{"compound": "trigonal Ge2 Sc2 Te5", "space_group": "P-3m1", "method": "RPBE", "remark": "doubtful: it includes the strain energy of another functional's geometry", "E_f [eV/atom]": -0.6}
{"compound": "trigonal selenium (Se)", "space_group": "P3_121", "system": "-2% biaxial strain parallel to (0001)", "method": "DFT-LDA", "strain energy per atom [meV per atom]": 3.108, "average in-plane stress (tensile positive) [GPa]": -1.027}
{"compound": "Si2N2O", "space_group": "Cmc21", "system": "-3% biaxial strain in the (001) plane", "method": "DFT-LDA", "strain energy per atom [meV per atom]": 19.42, "average in-plane stress (tensile positive) [GPa]": -8.411}
{"compound": "rhombohedral Al1 N5 Sc2 Y2", "space_group": "R3m", "method": "r2SCAN+rVV10", "remark": "doubtful: it includes the strain energy of another functional's geometry", "E_f [eV/atom]": -1.9}
{"compound": "YNbFe4", "space_group": "F-43m", "method": "DFT (PBEsol)", "total magnetic moment per atom [Bohr magnetons per atom]": 1.0}
{"compound": "monoclinic Ge1 N8 Si2 Sn3", "space_group": "Pm", "system": "+0.8% biaxial strain parallel to (010)", "method": "PBE0@PBE", "calculated min. direct gap [eV]": 3.029}
{"compound": "orthorhombic tantalum pentoxide (Ta2O5)", "space_group": "Pmmn", "system": "+1% biaxial strain parallel to (001)", "method": "DFT (PBEsol)", "calculated min. direct gap [eV]": 2.623, "measured": "unstrained Ta2O5 (Amm2): band gap 4.0 eV (powder, diffuse reflectance)"}
{"compound": "orthorhombic ordered Mg0.75Zn0.25O", "space_group": "Cmmm", "system": "+2.4% biaxial strain parallel to (001)", "method": "rigid-ion Morse (force field)", "strain energy per atom [meV per atom]": 11.28, "average in-plane stress (tensile positive) [GPa]": 7.738}
{"compound": "rhombohedral ordered Ca0.5Ba0.5S", "space_group": "R-3m", "method": "DFT (PBEsol)", "calculated min. direct gap [eV]": 2.357}
{"compound": "tetragonal Hf1 O4 Sn1", "space_group": "I-4", "method": "MACE-MPA-0 (machine-learned potential)", "E_f [eV/atom]": -2.5}
{"compound": "Na2Be2AsSb", "space_group": "P-6m2", "method": "PET-MAD-S 1.6 (machine-learned potential)", "elastic modulus C44 [GPa]": 15.54, "Poisson's ratio (Hill)": 0.196, "polycrystalline P-wave velocity [km s⁻¹]": 4.728, "isotropic aggregate VS [km s⁻¹]": 2.908, "Debye characteristic temperature from elastic data [K]": 346.6}
{"compound": "tetragonal Nb1 O4 Zr1", "space_group": "P4/mmm", "method": "r2SCAN meta-GGA", "calculated Eg [eV]": 0.0}
{"compound": "MgZnTe2", "space_group": "P3m1", "system": "+0.8% biaxial strain in the (0001) plane", "method": "DFT (PBEsol)", "remark": "doubtful", "average electronic part of the relative permittivity": 7.245}
{"compound": "hexagonal C6 Nb2 Ta1 V3", "space_group": "P-6", "method": "DFT (PBE)", "calculated Eg [eV]": 0.0}
{"compound": "tetragonal C1 Ge1 Si2", "space_group": "P-4m2", "method": "DFT-LDA", "density of states within about 0.2 eV of the Fermi energy [states/eV per atom]": 0.204}
{"compound": "rhombohedral Ag1 Li1 O6 Ta2", "space_group": "R32", "method": "HSE06@PBE", "calculated Eg [eV]": 3.9}